Q: What does HSEsol give for calcite-type FeBO3 (R-3c)?
A: The calculated least direct gap is 3.65 eV.

Task: estimate the r²SCAN result for rock-salt VO (Fm-3m).
Answer: calculated least direct gap 1.91 eV

Q: What does r2SCAN0 give for In1 Rb1 S2 (C2/c, No. 15)?
A: The calculated least direct gap is 4.27 eV.

Task: estimate the LC-ωPBE result for monoclinic WO3 (P2_1/c, No. 14) (geometry optimized with r2SCAN).
Answer: calculated least direct gap 8.18 eV
As measured, it has a smallest direct gap of 3.5 eV (direct optical gap, photoelectrochemical).

Q: What does G0W0@HSE06 give for Cs4 Ge1 P4 Se12 (Pca2_1, No. 29) (lattice parameters and atomic positions from r2SCAN+rVV10)?
A: The calculated least direct gap is 2.93 eV.

Q: What does HSE give for perovskite NdScO3 (remark: 4f levels left out)?
A: The calculated least direct gap is 6.17 eV.
Measurements on NdScO3 (Pnma) find a band gap of 5.52 eV (film, ellipsometry).

Q: What does HSE give for As1 Na1 Se2 (Pbca, No. 61) (lattice parameters and atomic positions from r2SCAN+rVV10)?
A: The calculated least direct gap is 1.65 eV.
As measured, As1 Na1 Se2 (gamma, monoclinic Pc) has a band gap of 1.87 eV (powder, 300 K, diffuse reflectance).

Task: estimate the HSEsol result for Re4 Si7 (Cm, No. 8).
Answer: calculated least direct gap 0.62 eV
Experiment gives ReSi1.75 (alloy, triclinic, P1) a smallest direct gap of 0.36 eV (298 K, optical measurements).